crystal  symmetry  case  method  remark  result  experiment
fcc copper  -  -  r²SCAN+rVV10  -  density 9.34 g/cc; cohesive energy 4.13 eV atom⁻¹; electronic DOS g(E<sub>F</sub>) 0.283 per eV per atom  density = 8.933 g/cm³ (polycrystal, drawn wire), cohesive energy = 336 kJ/mol, or 3.48 eV per atom (0 K)
CaCu2SiSe2S2  C2  -  DFT (r2SCAN)  -  calculated E<sub>gap</sub> 1.89 eV  -
TiSnO<sub>4</sub>  Cmmm  -  HSE06 with spin-orbit coupling where it matters, over all directions  -  CBM effective mass 0.71 m_0  -
scheelite calcium tungstate  -  -  a hybrid's calculation of manganese's light (HSE06 ΔSCF on r²SCAN+U's structure, scaled to measurement)  -  photon energy of Mn(II) emission 2.313 eV  -
BaSrHfSnO6  F-43m  -  an optimally tuned hybrid (PBE-based)  -  tuned short-range Hartree–Fock exchange fraction 25.5 %; spread of the Wannier function used for tuning 1.58 Å²  -
Y3ZrN4  Cmmm  (201) surface  DFT (r2SCAN)  -  r2SCAN E<sub>ads</sub>(H<sub>2</sub>, molecular) -0.11 eV  -
SmMn<sub>6</sub>Sn<sub>6</sub>  P6/mmm  -  DFT (r2SCAN)  -  shear modulus 47 GPa; modulus of elasticity in tension 114 GPa  -
TbSeBr  Pmmn  -  hybrid DFT (HSE06)  4f levels left out  calculated minimum vertical gap between the valence and conduction bands 3.16 eV; calculated energy gap including spin-orbit interaction 3.01 eV  -
Y<sub>2</sub>Ir<sub>2</sub>Cu(112) surface  Immm  -  DFT (r2SCAN)  -  E<sub>vac</sub> − E<sub>F</sub> 3.57 eV  -
Zr2ZnN  P63/mmc  neutral N vacancy, N-rich  DFT (r2SCAN)  -  energy of formation 4.62 eV  -
AgIn<sub>2</sub>AlAs<sub>2</sub>Te<sub>2</sub>  P-4m2  neutral V<sub>Ag</sub> center  r²SCAN+rVV10  -  vacancy-induced change in total magnetic moment 0.00 Bohr magnetons  -
Hf<sub>6</sub>NiSb<sub>2</sub>(11-20) surface  P-62m  spin-unpolarized  DFT (r2SCAN)  -  surface energy per unit area 1.77 J/m²  -
Ag<sub>2</sub>HgGeTe<sub>3</sub>S(010) surface  Cm  -  r²SCAN+rVV10  -  surface energy per unit area 0.44 J/m²  -
2H-barium cobaltite  P6<sub>3</sub>/mmc  -  r²SCAN+rVV10  -  density 6.32 g/cc; energy above the convex hull of competing phases -67 meV/atom; cohesive energy 5.27 eV atom⁻¹; electronic DOS g(E<sub>F</sub>) 0.49 per eV per atom  density = 6.1 g/cm³ (BaNiO3 type)
YScO<sub>2</sub>(01-12) surface  R-3m  -  DFT (r2SCAN)  -  r2SCAN E<sub>ads</sub>(H<sub>2</sub>, molecular) -0.10 eV  -
hcp Hf  P63/mmc  no spin  r²SCAN+rVV10  -  ΔE<sub>f</sub> 0.00 eV atom⁻¹  -
Bi<sub>2</sub>TiO<sub>5</sub>  Cmc2<sub>1</sub>  -  r²SCAN0  -  ΔE<sub>f</sub> -2.03 eV atom⁻¹  -
YCuTeSe(110) surface  P2<sub>1</sub>/c  -  r²SCAN+rVV10  -  surface energy per unit area 0.63 J/m²  -
La<sub>4</sub>N<sub>3</sub>F  Cmmm  -  r²SCAN+rVV10  -  bulk modulus B<sub>0</sub> 121 GPa  -
Al<sub>15</sub>Sn<sub>8</sub>MoO<sub>32</sub>  P1  -  DFT (r2SCAN)  -  shear modulus 33 GPa; modulus of elasticity in tension 85 GPa  -
Ni<sub>2</sub>ScSbO<sub>6</sub>  R3  -  DFT (r2SCAN)  -  ΔE<sub>f</sub> -2.00 eV atom⁻¹  -
KCu<sub>4</sub>S<sub>3</sub>(103) surface  P4/mmm  -  DFT (r2SCAN)  perhaps lowered by a distortion  surface energy per unit area 0.32 J/m²  -
Sc<sub>3</sub>S<sub>2</sub>  R-3m  -  DFT (r2SCAN)  -  density 3.38 g/cc; energy above the convex hull of competing phases 8 meV/atom; cohesive energy 5.29 eV atom⁻¹; electronic DOS g(E<sub>F</sub>) 0.56 per eV per atom  -
MoRu<sub>6</sub>Ga<sub>5</sub>(010) surface  Cmmm  -  RPBE  -  E<sub>ads</sub>(H) from RPBE -0.22 eV; E<sub>ads</sub>(S) from RPBE -1.256 eV; DFT-RPBE ΔΔE_ads(H − S) 1.03 eV  -